Computed values

## orthorhombic Ni3Cu4Al5 (Cmm2)
DFT (PBEsol) results
ρ: 6.053 g/cc
average nearest-neighbour interatomic distance: 2.383 Å
cell length a: 4.605 Å
lattice parameter b: 8.513 Å
lattice constant c: 7.910 Å
mean first-shell distance at the Ni site: 2.337 Å

## trigonal Ni2AgInSb (P3m1)
DFT (PBEsol) results
ρ: 9.191 g/cc
average nearest-neighbour interatomic distance: 2.588 Å
cell length a: 4.216 Å
lattice constant c: 5.421 Å
average of the 11 shortest interatomic distances from the Ag site: 2.845 Å

## cubic LiPtAuGa (F-43m)
DFT (PBEsol) results
ρ: 12.93 g/cc
average nearest-neighbour interatomic distance: 2.694 Å
cell length a: 6.221 Å
average of the 8 shortest interatomic distances from the Au site: 2.694 Å

## tetradymite-type Sb2SeTe2 (R-3m)
PBE+D3(BJ) results
ρ: 6.466 g/cc
average nearest-neighbour interatomic distance: 2.986 Å
cell length a: 4.187 Å
lattice constant c: 29.31 Å
minimum distance from Sb to any other atom: 2.984 Å
experimental value: a = 4.188, c = 29.937 Å (tetradymite type)

## rhombohedral Zn2SnGeO6 (R3)
DFT (PBE) results
ρ: 6.235 g/cc
average nearest-neighbour interatomic distance: 1.974 Å
cell length a: 5.227 Å
lattice constant c: 14.12 Å
mean first-shell distance at the Zn site: 2.121 Å

## CaIn2Se4 (I-4)
DFT (PBEsol) results
ρ: 4.985 g/cc
average nearest-neighbour interatomic distance: 2.639 Å
cell length a: 6.807 Å
lattice constant c: 8.418 Å
average of the 4 shortest interatomic distances from the Ca site: 2.981 Å

## tetragonal Sr2InTaO6 (I4/m)
r2SCAN meta-GGA results
ρ: 6.973 g/cc
average nearest-neighbour interatomic distance: 2.126 Å
cell length a: 5.717 Å
lattice constant c: 8.264 Å
minimum distance from In to any other atom: 2.145 Å
experimental value: a = 5.778, c = 8.193 Å (diffraction)

## hexagonal MoN2 (P63/mmc)
DFT (PBEsol) results
ρ: 7.369 g/cc
average nearest-neighbour interatomic distance: 1.611 Å
cell length a: 2.892 Å
lattice constant c: 7.712 Å
average of the 6 shortest interatomic distances from the Mo site: 2.080 Å

## ilmenite-type MnGeO3 (R-3)
DFT (PBEsol) results
ρ: 5.573 g/cc
average nearest-neighbour interatomic distance: 1.928 Å
cell length a: 5.021 Å
lattice constant c: 14.38 Å
average of the 6 shortest interatomic distances from the Ge site: 1.921 Å
experimental value: a = 5.013 Å (ilmenite, high-pressure phase); MnGeO3 (orthopyroxene (enstatite type), Pbca): density 4.777 g/cm³ (X-ray lattice constants)

## monoclinic PtPdS4 (P2/m)
rev-vdW-DF2 results
ρ: 6.773 g/cc
average nearest-neighbour interatomic distance: 2.400 Å
cell length a: 4.721 Å
lattice parameter b: 3.587 Å
lattice constant c: 6.221 Å
angle β between the conventional lattice vectors a and c: 90.03 degrees

## InGaAlAs3 (Cm), Cm order with 57% unlike pairs
DFT-LDA results
ρ: 5.060 g/cc
average nearest-neighbour interatomic distance: 2.459 Å
cell length a: 11.53 Å
lattice parameter b: 8.143 Å
lattice constant c: 13.50 Å
angle β between the conventional lattice vectors a and c: 115.3 degrees

## Au4Si3 (R-3m)
PBE+D3(BJ) results
ρ: 11.90 g/cc
average nearest-neighbour interatomic distance: 2.462 Å
cell length a: 3.145 Å
lattice constant c: 42.60 Å
mean first-shell distance at the Si site: 2.518 Å

## trigonal MgB2Cl8 (P-3m1)
PBE+D3(BJ) results
ρ: 2.020 g/cc
average nearest-neighbour interatomic distance: 1.909 Å
cell length a: 6.441 Å
lattice constant c: 7.542 Å
mean first-shell distance at the Cl site: 1.863 Å

## orthorhombic NiCoF2Cl2 (Cmmm)
DFT (PBE) results
ρ: 4.111 g/cc
average nearest-neighbour interatomic distance: 2.182 Å
cell length a: 6.757 Å
lattice parameter b: 8.051 Å
lattice constant c: 3.364 Å
average of the 2 shortest interatomic distances from the Ni site: 2.102 Å

## rhombohedral GaSb (R-3m)
r2SCAN meta-GGA results
ρ: 5.458 g/cc
average nearest-neighbour interatomic distance: 2.567 Å
cell length a: 4.346 Å
lattice constant c: 21.37 Å
average of the 4 shortest interatomic distances from the Sb site: 2.711 Å
experimental value: GaSb (F-43m): density 5.61 g/cm³ (300 K)

## 3R-TaS2
PBE+D3(BJ) results
ρ: 7.248 g/cc
average nearest-neighbour interatomic distance: 2.466 Å
cell length a: 3.300 Å
lattice constant c: 17.86 Å
average of the 6 shortest interatomic distances from the Ta site: 2.467 Å
experimental value: a = 3.32, c = 17.94 Å (3-layer polytype, powder X-ray diffraction); TaS2 (trigonal): density 7.1 g/cm³ (powder, pyknometric)

## hexagonal Mn3Sn (P63/mmc), AFM stacking of FM (0001) layers
DFT (PBEsol) results
ρ: 8.845 g/cc
average nearest-neighbour interatomic distance: 2.522 Å

## monoclinic AlSc3O6 (Cm)
DFT (PBE) results
ρ: 3.704 g/cc
average nearest-neighbour interatomic distance: 1.979 Å
cell length a: 11.43 Å
lattice parameter b: 3.108 Å
lattice constant c: 6.761 Å
angle β between the conventional lattice vectors a and c: 105.8 degrees

## wurtzite InP (P63mc)
DFT (PBE) results
ρ: 4.606 g/cc
average nearest-neighbour interatomic distance: 2.573 Å
cell length a: 4.198 Å
lattice constant c: 6.888 Å
average of the 4 shortest interatomic distances from the P site: 2.575 Å
experimental value: InP (P63mc): a = 4.142, c = 6.801 Å (nanostructure, X-ray diffraction); InP (cubic -43m, F-43m): density 4787 kg/m³

## tetragonal Ni3Fe (I4/mmm)
DFT (PBE) results
ρ: 8.664 g/cc
average nearest-neighbour interatomic distance: 2.505 Å
cell length a: 3.543 Å
lattice constant c: 7.082 Å
minimum distance from Ni to any other atom: 2.505 Å

## tetragonal SrAl2ZrO6 (P4/mmm)
DFT (PBEsol) results
ρ: 5.465 g/cc
average nearest-neighbour interatomic distance: 1.979 Å
cell length a: 3.679 Å
lattice constant c: 7.380 Å
average of the 12 shortest interatomic distances from the Zr site: 2.497 Å

## Ba2LaTaO6 (Fm-3m)
DFT (PBE) results
ρ: 6.868 g/cc
average nearest-neighbour interatomic distance: 2.259 Å
cell length a: 8.741 Å
average of the 6 shortest interatomic distances from the La site: 2.366 Å

## rock-salt HfN, uniaxial strain ∥ [001]: -1%
DFT (PBE) results
ρ: 13.81 g/cc
average nearest-neighbour interatomic distance: 2.245 Å
minimum first-shell distance around Hf: 2.245 Å
maximum first-shell Hf–neighbour separation r_max: 2.271 Å
average strain perpendicular to the loading direction: 0.162 %
experimental value: unstrained HfN (Fm-3m): density 14 g/cm³ (theoretical density)

## tetragonal Sr2TiTaO6 (P4/mmm)
r2SCAN meta-GGA results
ρ: 6.564 g/cc
average nearest-neighbour interatomic distance: 2.134 Å
cell length a: 3.983 Å
lattice constant c: 7.975 Å
average of the 6 shortest interatomic distances from the Ti site: 1.994 Å